DFT results

Sb3Te2 in R-3m / PET-OMAD-S (machine-learned potential) (remark: doubtful: it relaxed to a cell whose proportions differ from the given one's by over 8%) / formation energy per atom: -0.07 eV per atom
Pd2AuGaSn in P3m1 / GGA-PBEsol (remark: without LO-TO splitting) / ω_max(Γ): 217 cm⁻¹
Cs₂Se₂O₅ in P1, triclinic / GGA-PBEsol / compression modulus: 9 GPa
ZrPtSe₂Te₂ in P3m1, trigonal / HSE06+D3(BJ) (remark: without LO-TO splitting) / ω_max(Γ): 260 cm⁻¹
Ba₂SH₂ in P-3m1, trigonal, under 1.5 GPa pressure / HSE / calculated VBM–CBM gap: 3.01 eV
BeMg3S2Te2 in R3m / PET-OMat-S (machine-learned potential) / isotropic shear modulus μ (Hill approximation): 18.79 GPa / Young's modulus E in the Hill approximation: 49.68 GPa / C11: 77.35 GPa / C12: 31.51 GPa / C13: 27.94 GPa / C33: 89.43 GPa
LaInO₃ in Imma, orthorhombic / GGA-PBEsol / compression modulus: 147 GPa
Fe2Rh in Fd-3m / r²SCAN / DOS within ~0.2 eV of E_F: 1.029 states/eV per atom / spin polarisation in the vicinity of the Fermi level: -74.89 % / largest on-site spin moment: 2.946 Bohr magnetons
ordered Hg₀.₂₅Zn₀.₇₅S₀.₅Te₀.₅ in R3m, rhombohedral / optB86b-vdW (remark: doubtful: it includes the strain energy of another functional's geometry) / formation energy per atom: -0.46 eV per atom
CsKAg₂ZrS₄ in P2, monoclinic, (010) biaxial strain, ε = +2.4% / r²SCAN / distance from S to its farthest first-shell neighbor: 2.634 Å / relative change in the (010) interplanar spacing: -0.952 %
β-MoB / r²SCAN / DOS within ~0.2 eV of E_F: 0.425 states/eV per atom / average band velocity magnitude at E_F: 6.101 10⁵ m/s
B₆AsN₅ in P31m, trigonal / GGA-PBEsol / compression modulus: 306 GPa
NaY₂AgSe₄ in P2/m, monoclinic / r²SCAN / formation energy per atom: -1.70 eV per atom
Zn2AsBr in I-42d / r2SCAN+rVV10 / electron band mass: 0.14 m_e
NiPt3Al8 in Pm-3m / GGA-PBEsol / longitudinal sound speed in the polycrystalline material: 5.192 km/s / polycrystalline shear wave velocity: 2.508 km/s / elastic-constant Debye temperature T_D: 329.4 K
TiBiS₂ in P-6m2, hexagonal, shear strain of +1.8% between the [11-20] and [0001] directions / r²SCAN / magnetization M: 0.23 μ_B/atom
Ba₂Y₂O₅ in C2/m, monoclinic / r²SCAN / orientationally averaged effective hole mass (harmonic average): 1.376 m_e
Hf₃TaAs in Pm-3m, cubic / vdW-DF (remark: without LO-TO splitting) / ω_max(Γ): 364 cm⁻¹
ordered Mg₀.₅Zn₀.₅Te in Pmc2₁, orthorhombic / LDA / volume per atom: 30.1 A^3/atom
solid hydrogen peroxide (HO) in P41212, +2.4% biaxial strain in the (110) plane, other dimensions held / PET-OMat-S+D3(BJ) (machine-learned potential) (remark: without LO-TO splitting) / ω_max(Γ): 3170 cm⁻¹
Nb₆As₅P in P-62m, hexagonal / PBEsol+DMFT / calculated VBM–CBM gap: 0.00 eV
AuGaTe₂ in P1, triclinic, (001) biaxial strain, ε = +0.5% / r2SCAN+D3(BJ) (remark: without LO-TO splitting) / ω_max(Γ): 241 cm⁻¹
HfPtS₄ in P-3m1, trigonal, (0001) biaxial strain, ε = +1% / r2SCAN+D3(BJ) / calculated smallest valence-to-conduction band gap at the same k-point: 1.562 eV
BePb₂SnTe₄ in P2/m, monoclinic / GGA-PBEsol / DOS within ~0.2 eV of E_F: 0.095 states/eV per atom / isotropic shear modulus μ (Hill approximation): 23.81 GPa / Young's modulus E in the Hill approximation: 61.48 GPa / ν_H: 0.291 / longitudinal sound speed in the polycrystalline material: 3.271 km/s / polycrystalline shear wave velocity: 1.776 km/s
ZrC in P6/mmm, hexagonal, using the ZrO cell parameters / r²SCAN / frequency of the lowest Γ-point optical mode (negative values denote imaginary frequencies): 97.84 cm⁻¹
Ba₂NF in R-3m, rhombohedral, (0001) biaxial strain, ε = +1.6% / GGA-PBEsol / frequency of the lowest Γ-point optical mode (negative values denote imaginary frequencies): -35.72 cm⁻¹
LaYO₃ in P2/m, monoclinic / r²SCAN / low-frequency dielectric constant: 38.1; vs measured: LaYO3 (Pnma): static permittivity = 29 (film, La2O3 and Y2O3 combined 1:1)
ordered In₀.₂Ga₀.₆Al₀.₂Sb in R3m, rhombohedral, (0001) biaxial strain, ε = -1% / HISS / calculated smallest valence-to-conduction band gap at the same k-point: 0.934 eV / E_strained − E_unstrained: 2.418 meV/atom / mean in-plane normal stress in the tension-positive convention: -1.334 GPa
monoclinic ZrO₂, under uniaxial strain of -3.6% in the [010] direction, other dimensions fixed / evGW0@r2SCAN / calculated smallest valence-to-conduction band gap at the same k-point: 6.024 eV; vs measured: unstrained ZrO2 (monoclinic, P21/c): smallest direct gap = 5.3 eV (electron energy loss spectroscopy)
AgCuGa4 in P4/mmm / LDA / DOS within ~0.2 eV of E_F: 0.285 states/eV per atom
thortveitite (Sc2Si2O7) in C2/m, at 3 GPa / PET-MAD-S 1.6+D3(BJ) (machine-learned potential) / average κ_L at 300 K: 8.980 W m⁻¹ K⁻¹ / average lattice thermal conductivity of the isotopically pure crystal at 300 K: 8.992 W m⁻¹ K⁻¹; vs measured: Sc2Si2O7 (C2/m) at ambient pressure: thermal conductivity = 9.3 W/(m K) (polycrystal, 295 K, steady-state thermoreflectance)
ordered Cs₀.₅Rb₀.₅MgP in P4mm, tetragonal / PET-OMAD-S (machine-learned potential) / frequency of the lowest Γ-point optical mode (negative values denote imaginary frequencies): 65.00 cm⁻¹